- Na4LiBr5 [No. 139], +1% uniaxial strain along [001], other dimensions held: GGA-PBE strain energy 0.309 meV per atom, axial stress under uniaxial loading (tensile positive) 0.368 GPa
- TaV3Si3Ge [No. 25]: GGA-PBE mean density of states in a window of roughly ±0.2 eV centred on E_F 0.649 states/eV per atom
- zinc blende copper(I) bromide: r²SCAN hole effective mass m_h* harmonically averaged over directions 0.638 m_0 [expt.: hole mass = 1.4 m_e (weighted average)]
- indium arsenide (InAs) [No. 123]: PBEsol+D3(BJ) calculated energy gap 0.00 eV [expt.: InAs (F-43m): band gap = 0.35 eV (bulk)]
- B2 ruthenium aluminide: GGA-PBE mean density of states in a window of roughly ±0.2 eV centred on E_F 0.810 states/eV per atom, average electron speed at the Fermi level 5.412 10⁵ m/s
- silica (SiO2) [No. 56]: GGA-PBE calculated E_g^dir 5.656 eV [expt.: SiO2 (P42/mnm): optical gap = 8.75 eV (single crystal, 290 K, optical absorption threshold)]
- GeSi7 [No. 215], -2.25% biaxial strain in the (001) plane: Tersoff (force field) strain energy 9.704 meV per atom, mean in-plane stress (negative in compression) -3.384 GPa
- HfNiPb [No. 216]: GGA-PBE lowest Γ-point phonon frequency excluding acoustic modes (imaginary reported as negative) 135.4 1/cm
- HfCoNiSi2 [No. 119], +1.5% biaxial strain in the (100) plane, other dimensions held: GGA-PBEsol net magnetization 0.11 Bohr magnetons per atom
- Pb2BiNbO6 [No. 38]: r²SCAN+rVV10 average electron effective mass 0.56 m_0
- Ge3Si [No. 156]: rev-vdW-DF2 mean atomic volume 23.1 Å^3/atom
- GaSe, sheet: HSE electron affinity χ 3.65 eV
- GeSiAs2O [No. 9], -3.6% biaxial strain in the (100) plane: r²SCAN hole effective mass m_h* harmonically averaged over directions 0.430 m_0
- Ca3SbN [No. 221]: GW (G0W0 from PBE) calculated energy gap 0.83 eV
- WPbSi2O8 [No. 47]: GGA-PBE density 7.284 g/cc, mean NN distance 1.892 angstrom, lattice parameter a 3.029 angstrom, length of lattice vector b 6.491 angstrom, unit-cell parameter c 6.669 angstrom, average W-site bond length (6 nearest neighbors) 1.985 angstrom
- LaTiO2Te [No. 123]: MACE-MPA-0 (machine-learned potential) mean atomic volume 19.0 Å^3/atom
- zinc silicon nitride (ZnSiN2) [No. 166]: rSCAN calculated energy gap 2.69 eV
- 3C-gallium phosphide: r²SCAN mean atomic volume 20.6 Å^3/atom [expt.: volume = 20.24 Å³/atom (diffraction)]
- IrIn3 [No. 136]: SevenNet-0 (machine-learned potential) mean atomic volume 23.1 Å^3/atom
- silver gallium oxide (AgGaO2) [No. 160]: PW91 calculated energy gap 0.00 eV [expt.: AgGaO2 (α, delafossite, R-3m): band gap = 2.38 eV]
- NbBSi2 [No. 160]: GGA-PBEsol mean atomic volume 13.6 Å^3/atom
- Zn2In2O5 [P63/mmc], +1% biaxial strain in the (0001) plane: PBE0@PBE calculated E_g^dir 3.221 eV
- PbZnSeTe [No. 160]: GGA-PBE average electron effective mass 0.22 m_0
- tin nitride (Sn3N4) [No. 220]: revPBE+D3(BJ) mean atomic volume 14.4 Å^3/atom
- IrCo2 [No. 164], +1.2% uniaxial strain along [0001]: r²SCAN (remark: not the ground state) calculated energy gap 0.00 eV
- Ba3SeTe2 [No. 156], P3m1 order with 31% unlike pairs: GGA-PBEsol average electron effective mass 0.52 m_0
- hexagonal silver oxide: DFT-LDA density of states at the Fermi level 0.686 states/eV per atom, average electron speed at the Fermi level 3.643 10⁵ m/s
- LiBrF6 [R-3]: GGA-PBEsol (remark: without LO-TO splitting) highest Γ-point phonon frequency 567 1/cm
- YTiSi [No. 129]: PBEsol+U calculated energy gap 0.00 eV
- KEuHfNbO6 [No. 216]: GGA-PBEsol mean atomic volume 13.2 Å^3/atom
- SrSbP [No. 129], +2.4% biaxial strain in the (001) plane: r²SCAN strain along the (001) plane normal -0.435 %
- layered perovskite Sr2MoO4 [No. 139], +6.75% shear strain between [001] and [100]: SCAN mean density of states in a window of roughly ±0.2 eV centred on E_F 0.330 states/eV per atom